First-principles data

formula  space group  system  theory  average volume per atom [Å3/atom]  measured
Ta8CuAuGa2  P422  1 + 1 superlattice  DFT-r2SCAN  17  -
Cu3Ru3Ir2  P-6m2, no. 187  (1,1) superlattice  PET-OMAD-S (machine-learned potential)  13  -
La2NiPtGe4  C2/m, no. 12  (2,2) superlattice  SevenNet-l3i5 (machine-learned potential)  21  -
RhAl4  I4/m, no. 87  -  BEEF-vdW  15  -
TaVSi4  P4/mmm  1 + 1 superlattice  rMS-RPBEl  14  -
K6OSeS  P3m1, no. 156  (1,1) superlattice  DFT-r2SCAN  28  -
NaTiS2  P-3m1  -  DFT-r2SCAN  18  NaTiS2 (R-3m): volume 17.87 Å³/atom (diffraction)
SiGe  P21, no. 4  (2,2) superlattice  TPSS  20  -
RbHSO3  P-1, no. 2  -  MACE-MPA-0+D3(BJ) (machine-learned potential)  15  -
Ti2Co3Ir3  R-3m  2 + 2 superlattice  DFT-r2SCAN  13  -
Ba2Cd  I4/mmm  -  DFT-r2SCAN  47  volume 46.23 Å³/atom (diffraction)
K2RuI6  Fm-3m  -  SevenNet-l3i5 (machine-learned potential)  41  -
HfTiV4Mo2N4  Pmm2  1 + 1 superlattice  PET-OMAD-S (machine-learned potential)  12  -
Co2Cu3Pd3  Pmmn, no. 59  (2,2) superlattice  MACE-MPA-0 (machine-learned potential)  13  -
SnSiC  I-4m2  -  DFT-r2SCAN  17  -
AlSbGa2Se4Te2  R3m, no. 160  (1,1) superlattice  r2SCAN+D3(BJ)  26  -
InSn  P-3m1  2 + 2 superlattice  DFT-PBEsol  26  -
Zr2Mn2Co2SnPb  Pmn21, no. 31  (2,2) superlattice  PET-OMat-S (machine-learned potential)  16  -
BaSrAt4  P-3m1  1 + 1 superlattice  r2SCAN+D3(BJ)  52  -
CdHgTe2  P4/nmm  2 + 2 superlattice  DFT-r2SCAN  28  -
W3Pb  Pm-3n, no. 223  -  DFT-r2SCAN  17  -
SrCuP  P-6m2  -  DFT-r2SCAN  21  -
Al3Ga3N3P2As  P1, no. 1  (2,2) superlattice  DFT-r2SCAN  15  -
SrPt3C  P4mm  -  DFT-r2SCAN  16  -